Calculations on Rh substituting for Ge in chalcopyrite ZnGeP2 (I-42d) (1 in 10) with r2SCAN+rVV10 yield a calculated largest energy gap near the Fermi level of 0.498 eV and a calculated E_gap (HOMO-LUMO) of 0.000 eV. When undoped ZnGeP2 (I-42d) is measured, the band gap is 2.0 eV (single crystal, absorption edge and electroreflectance). With HSE06+D3, we obtain for monoclinic BiSb3Se4Te2 (Cm) a calculated band gap of 1.03 eV. With HISS, we obtain for the (11-20) face of trigonal Pd2CuIn (P3m1) (thickness t = 4.4 Å) a workfunction of 4.34 eV. Calculations on the (1 0 0) face of monoclinic Pt3Au2Cu4 (C2/m) (thickness t = 4.0 Å) with EAM (force field) yield a surface formation energy of 2.16 J m-2. Calculations on the (100) surface of NbRhNi (Amm2) (9.6 Å film) with r2SCAN+rVV10 yield a workfunction of 4.53 eV. Calculations on a tellurium dopant on an antimony site (site 5 of 5) in rhombohedral In2Al6As3Sb5 (R3m) (1-in-15 replacement) with r2SCAN meta-GGA yield a cell length a of 4.316 Å, a lattice parameter c of 84.40 Å, a mean distance between the dopant and its 4 nearest neighbours of 2.753 Å and a per-atom volume change ΔV/V0 of 0.332 %. With SevenNet-l3i5 (machine-learned potential), we obtain for Ru3Pt2Ni (P3m1) a shear modulus (VRH average) of 68.38 GPa, a polycrystalline Young's modulus (Hill) of 189.0 GPa, a C11 of 362.7 GPa, a C12 of 229.7 GPa, a C13 of 205.9 GPa and a C33 of 402.5 GPa. With r2SCAN meta-GGA, we obtain for orthorhombic Mg2SbPO6 (Cmcm) a formation energy from the elements of -2.57 eV/atom. Calculations on monoclinic Cd5SeS2Te2 (Cm) with HSE06 hybrid DFT yield a volume per atom of 29.8 Å³ per atom. With r2SCAN meta-GGA, we obtain for tetragonal Al2SnTe (I-42d) a shear modulus (VRH average) of 26.43 GPa, a polycrystalline Young's modulus (Hill) of 66.73 GPa, a C11 of 70.48 GPa, a C12 of 36.19 GPa, a C13 of 33.81 GPa and a C33 of 72.73 GPa. With HSE06 hybrid DFT, we obtain for monoclinic La4SbAs2Te (P2/m) an electronic density of states near the Fermi level (within about 0.4 eV) of 0.260 states/eV per atom. Calculations on a neutral sulfur vacancy (site 3 of 4) in trigonal Cd5ZnS4Te2 (P3m1) (36-atom simulation cell, with respect to the elemental phases) with HSE06 hybrid DFT yield a defect formation energy of 3.47 eV. Calculations on a chromium dopant on a copper site in chalcopyrite CuGaTe2 (I-42d) (1-in-10 replacement) with HSE06 hybrid DFT yield a calculated largest energy gap near the Fermi level of 1.051 eV, a calculated E_gap (HOMO-LUMO) of 1.051 eV, a net spin magnetization integrated over the cell of 5 μB and a highest spin magnetic moment among all atomic sites of 4.232 μB. In experiments on undoped CuGaTe2 (chalcopyrite, I-42d), the band gap is 1.24 eV (direct). With HSEsol, we obtain for a neutral oxygen vacancy (next to 1 Sb and 2 Y) in orthorhombic Y2BiSbO8 (Cmmm) (24-atom simulation cell) (remark: doubtful) a calculated largest energy gap near the Fermi level of 1.050 eV. Calculations on a (110) film of ZrPd2In (about 7 Å thick, with Ga for the outermost In) with GGA-PBEsol yield a ⟨dNN⟩ of 2.736 Å, a vertical height h between the lowest and highest atoms of 4.764 Å and a first-neighbor distance from a substitutional site to the film's host atoms of 2.812 Å. With r2SCAN meta-GGA, we obtain for a neutral Zn vacancy (site 2 of 4) in IrCuZn6 (Pmm2) (32-atom cell, from the pure elements) a defect formation energy of 0.76 eV.